DFT results

Sn2Pd (I4_1/acd, No. 142); r2SCAN+rVV10, corrected for spin-orbit coupling; formation energy per atom: -0.36 eV per atom [experiment: formation enthalpy -150 kJ/mol, or -0.518 eV per atom (at 300 K, by direct drop calorimetry)]
Cu2ZnSnS4 (I-4); LDA; formation energy per atom: -0.51 eV per atom [experiment: formation enthalpy -0.6058 eV/atom]
Heusler AlTiCo2 (Fm-3m, No. 225); vdW-DF3-opt2; formation energy per atom: -0.64 eV per atom [experiment: formation enthalpy -220 kJ/mol (powder, 298 K, high-temperature direct synthesis calorimetry)]
kesterite-type ZnCu2GeS4; BLYP; formation energy per atom: -0.49 eV per atom
Mn2O3 (Pbca, No. 61); MS2; formation energy per atom: -1.91 eV per atom [experiment: formation enthalpy -958 kJ/mol (orthorhombic)]
L12 Pt3Er; OFR2; formation energy per atom: -1.11 eV per atom [experiment: formation enthalpy -374.4 kJ/mol (powder, direct synthesis calorimetry)]
RbInS2 (C2/c); PBEsol; formation energy per atom: -0.97 eV per atom
In3Gd (Pm-3m, No. 221); optB88-vdW; formation energy per atom: -0.45 eV per atom
InBr3 (C2/m, No. 12); r2SCAN+D4; formation energy per atom: -1.02 eV per atom [experiment: formation enthalpy -428.9 kJ/mol (298.15 K)]
B2 CoTi (Pm-3m, No. 221); revPBE+D3; formation energy per atom: -0.44 eV per atom [experiment: formation enthalpy -82.6 kJ/mol, or -0.428 eV/atom (298 K, direct synthesis calorimetry)]
monoclinic WO2 (P21/c); MS2; formation energy per atom: -1.90 eV per atom [experiment: formation enthalpy -589.9 kJ/mol]
SnAu2K2S4 (P-1, No. 2); HSEsol; formation energy per atom: -0.74 eV per atom
CrB-type ScSi (Cmcm); PBEsol; formation energy per atom: -0.91 eV per atom
Li2ZnSnSe4 (Pc); r2SCAN+rVV10; formation energy per atom: -0.93 eV per atom
ScCl3 (R-3, No. 148); SCAN; formation energy per atom: -2.46 eV per atom [experiment: formation enthalpy -925.1 kJ/mol, or -2.397 eV/atom (298 K)]
half-Heusler BiPtLu; MS2; formation energy per atom: -0.98 eV per atom
IrHo (Pm-3m, No. 221); LDA; formation energy per atom: -0.86 eV per atom [experiment: formation enthalpy -161 kJ/mol (298 K, high temperature calorimetry)]
tetragonal Zn3P2; revPBE+D3; formation energy per atom: -0.11 eV per atom [experiment: formation enthalpy -160 kJ/mol (298 K, thermochemical tables)]
aluminate sodalite WAl6Ca4O16 (I-43m, No. 217); vdW-DF-cx; formation energy per atom: -3.01 eV per atom
AlYO3 (Pnma, No. 62); MS2; formation energy per atom: -3.46 eV per atom [experiment: formation enthalpy -1813.4 kJ/mol (perovskite, 298 K)]
rutile FeF2 (P4_2/mnm, No. 136); vdW-DF-cx; formation energy per atom: -1.90 eV per atom [experiment: formation enthalpy -705.8 kJ/mol (rutile type, 298 K)]
orthorhombic BeSiN2 (Pna2_1, No. 33); r2SCANh; formation energy per atom: -1.42 eV per atom
Bi4Ge3O12 (I-43d); SCAN; formation energy per atom: -1.50 eV per atom
cubic W2ZrO8 (P2_13, No. 198); revTPSS; formation energy per atom: -2.40 eV per atom
TiBr4 (Pa-3); LDA; formation energy per atom: -1.12 eV per atom [experiment: formation enthalpy -616.5 kJ/mol (powder, 298.15 K, calorimetry of the direct reaction of titanium with bromine)]
Ga5Y3O12 garnet; LAK; formation energy per atom: -2.85 eV per atom
alpha-Al2O3; LAK; formation energy per atom: -3.27 eV per atom [experiment: formation enthalpy -400.4 kcal/mol (α, 298.16 K)]
MoNa3O4Cl (P4/nmm, No. 129); PBE+D3; formation energy per atom: -2.08 eV per atom
Cu2CsI3 (Cmcm, No. 63); r2SCANh; formation energy per atom: -0.82 eV per atom
rock-salt BaO (Fm-3m); vdW-DF3-opt2; formation energy per atom: -2.76 eV per atom [experiment: formation enthalpy -133.4 kcal/mol (rock-salt, 298 K)]
Cu4KAsS4 (P2_1, No. 4); rVV10; formation energy per atom: -0.40 eV per atom
Au2Ti (I4/mmm, No. 139); BLYP; formation energy per atom: -0.45 eV per atom